First-principles data

FrLiAl4Sb2Te4 (001) surface [I-4m2, No. 119] / HSE06, as a correction to r²SCAN+rVV10 / HSE06 ionization potential 1.98 eV / EA (HSE06) 0.25 eV
rhombohedral C60 polymer (carbon), (10-14) slab / HSE06, as a correction to r²SCAN+rVV10 / HSE06 ionization potential 5.53 eV / EA (HSE06) 4.14 eV; vs measured: C (diamond, Fd-3m): electron affinity -1.3 eV (single crystal, hydrogen-terminated surface, not bare); C70 (fullerite): ionisation energy 6.4 eV (UPS)
K2TeO3 (potassium tellurate(IV)) [P-3, No. 147], (0001) slab, against: Si / HSE06, as a correction to r²SCAN+rVV10 (remark: about 0.6 eV more on a face of like energy) / HSE06 ionization potential 4.65 eV / EA (HSE06) -0.09 eV
LaAcN2 (10-1) surface [Cm, No. 8] / HSE06, as a correction to r²SCAN+rVV10 / HSE06 ionization potential 2.77 eV / EA (HSE06) 1.29 eV
Sr2ScTaSi2O10 [P-1], (110) surface, against: GaN / HSE06, as a correction to r²SCAN / HSE06 ionization potential 7.64 eV / EA (HSE06) 2.08 eV
SiAsS (100) surface [Pnna, No. 52], against: water / HSE06, as a correction to r²SCAN+rVV10 / HSE06 ionization potential 6.27 eV / EA (HSE06) 3.25 eV
LuYO2(O2) [P21/m], (11-1) surface / HSE06, as a correction to r²SCAN+rVV10 / HSE06 ionization potential 6.68 eV / EA (HSE06) 0.83 eV
Pb3O2(OH)2 [I-4], (110) surface / HSE06, as a correction to r²SCAN+rVV10 / HSE06 ionization potential 5.25 eV / EA (HSE06) 1.96 eV
Cs2MgGeTe2S2 (110) surface [P-421m, No. 113] / HSE06, as a correction to r²SCAN / HSE06 ionization potential 3.59 eV / EA (HSE06) 1.11 eV
CsK2Sb [Fm-3m], (100) surface / HSE06, as a correction to r²SCAN+rVV10 / HSE06 ionization potential 1.67 eV / depth of the HSE06 conduction band edge below the vacuum level at the most stable surface -0.35 eV; vs measured: CsK2Sb (Fm-3m): ionisation energy 1.9 eV (film, photoemission threshold); CsK2Sb (cubic, Fm-3m): electron affinity 1.1 eV (p-type photocathode)
Mg3CdSe4 [Pmn21], (010) surface, against: water / HSE06, as a correction to r²SCAN+rVV10 (remark: about 0.4 eV less on a face of like energy) / HSE06 ionization potential 6.86 eV / EA (HSE06) 3.60 eV
CuNbF8 (001) surface [P-1, No. 2] / HSE06, with the vacuum from r²SCAN+rVV10 / HSE06 ionization potential 11.77 eV / depth of the HSE06 conduction band edge below the vacuum level at the most stable surface 7.93 eV
VO(AsO4) [P4/n], (001) surface / HSE06, as a correction to r²SCAN+rVV10 / HSE06 ionization potential 9.90 eV
Ga2AlSe2S2 (0001) surface [P-3m1, No. 164] / HSE06, as a correction to r²SCAN+rVV10 / HSE06 ionization potential 7.85 eV / EA (HSE06) 5.49 eV
Na3YIn2S6 (131) surface [C2/m, No. 12], atoms: as cut, against: water / HSE06, as a correction to r²SCAN / HSE06 ionization potential 5.71 eV / EA (HSE06) 2.62 eV
HgF2·H2O (010) surface [P-1, No. 2] / HSE06, as a correction to r²SCAN+rVV10 / HSE06 ionization potential 8.97 eV / depth of the HSE06 conduction band edge below the vacuum level at the most stable surface 5.35 eV
BiScO4 [P-1], (203) surface / HSE06, as a correction to r²SCAN+rVV10 / HSE06 ionization potential 7.68 eV / depth of the HSE06 conduction band edge below the vacuum level at the most stable surface 5.24 eV
Sc2HfO5 (110) surface [Cmcm, No. 63], against: GaAs / HSE06, as a correction to r²SCAN / HSE06 ionization potential 7.32 eV / EA (HSE06) 0.72 eV
Ti2Tc2O11 (0001) surface [R-3m, No. 166] / HSE06, as a correction to r²SCAN+rVV10 / HSE06 ionization potential 8.64 eV / depth of the HSE06 conduction band edge below the vacuum level at the most stable surface 5.42 eV
LiMgBeAlTe4 (110) surface [I-4, No. 82], against: water / HSE06, as a correction to r²SCAN+rVV10 (remark: from the mean of two faces 0.3 eV apart; about 0.5 eV less on a face of like energy) / HSE06 ionization potential 6.02 eV / EA (HSE06) 3.05 eV
wurtzite aluminum monophosphide (10-10) surface [P63mc, No. 186], against: water / HSE06, as a correction to r²SCAN+rVV10 / HSE06 ionization potential 6.13 eV / EA (HSE06) 3.47 eV
Li2ZnSiSe4 [I-42m], (101) surface, against: water / HSE06, as a correction to r²SCAN+rVV10 (remark: about 1.9 eV less on a face of like energy) / HSE06 ionization potential 6.41 eV / EA (HSE06) 3.54 eV
NaSr5Ca2MnMo7O32 (010) surface [P2, No. 3] / HSE06, as a correction to r²SCAN+rVV10 / HSE06 ionization potential 8.06 eV / depth of the HSE06 conduction band edge below the vacuum level at the most stable surface 5.77 eV
Cs3K(TeO3)2 [P-3m1], (0001) surface / HSE06, as a correction to r²SCAN+rVV10 (remark: about 0.5 eV more on a face of like energy) / HSE06 ionization potential 4.62 eV / EA (HSE06) -0.03 eV